First-principles data

Pt<sub>4</sub>Si<sub>3</sub>Zn<sub>3</sub> (P2/m) was studied in PET-OMAD-S (machine-learned potential), where its Voigt–Reuss–Hill shear modulus equals 50.12 GPa and its Young's modulus E in the Hill approximation equals 135.9 GPa.
Within rigid-ion Morse (force field), ordered Mg<sub>0.2</sub>Zn<sub>0.8</sub>O (I-4m2) (under uniaxial strain of -0.75% in the [001] direction) is found to have a ΔE vs. the undeformed cell of 0.083 meV atom⁻¹ and a uniaxial stress σ (positive in tension) of -0.295 GPa.
W (Im-3m) was studied in PBEsol, where its c<sub>44</sub> equals 152.7 GPa, its ν<sub>H</sub> equals 0.290, its polycrystalline longitudinal sound velocity equals 5.247 km/s, its transverse acoustic velocity v<sub>T</sub> in polycrystalline form equals 2.855 km/s and its Θ<sub>D</sub> (elastic) equals 378.6 K. In the lab, it shows a C44 of 152 GPa (cubic, single crystal), a Poisson's ratio of 0.28 (bcc), a longitudinal speed of sound of 5.2 km/s (isotropic material), a transverse speed of sound of 2.9092 km/s and a Debye temperature of 383 K (compiled low-temperature limit).
O<sub>10</sub>Sn<sub>3</sub>Ti<sub>2</sub> (P-42<sub>1</sub>m) was studied in PBEsol, where its computed smallest direct gap equals 1.422 eV.
Within optB86b-vdW, Se<sub>5</sub>Sn<sub>3</sub>Te (P3m1) is found to have an average volume per atom of 27.2 A^3/atom.
HgZn3S2Se2 (Cm) was studied in vdW-DF, where its directional harmonic mean hole mass ⟨1/m<sub>h</sub>*⟩⁻¹ equals 0.307 m₀.
Within LDA, rock-salt LaN (Fm-3m) (under uniaxial strain of +1.2% in the [001] direction) is found to have an average volume per atom of 17.9 A^3/atom. As measured, unstrained LaN (Fm-3m) has a volume of 18.62 Å³/atom (diffraction).
Within PBEsol+D3, a 2D sheet of ordered SnS<sub>1.25</sub>Se<sub>0.75</sub> (+4.8% in-plane biaxial strain) (remark: doubtful) is found to have a valence band maximum below the vacuum level of 6.57 eV.
HfO<sub>3</sub>Sr (R3m) (at p = 20 GPa) was studied in PBEsol, where its a equals 5.626 angstrom, its lattice parameter c equals 6.891 angstrom, its mass per unit volume equals 8.283 g/cm3 and its relative volume change equals -9.189 %. Experimentally, HfO3Sr (orthorhombic perovskite, Pnma) at ambient pressure has a density of 7.6 g/cm³.
Al2B3N4As (Cm) was studied in LDA, where its density of states N(E) averaged over approximately E<sub>F</sub> ± 0.2 eV equals 0.083 states/eV per atom.
Within AM05, thortveitite-type Mn2P2O7 (C2/m) (-1% biaxial strain in the (100) plane) is found to have a computed band-gap energy of 1.70 eV.
ordered Mg<sub>0.5</sub>Zn<sub>0.5</sub>S<sub>0.625</sub>Se<sub>0.375</sub> (R3m) was studied in PBEsol, where its directional harmonic mean hole mass ⟨1/m<sub>h</sub>*⟩⁻¹ equals 0.430 m₀.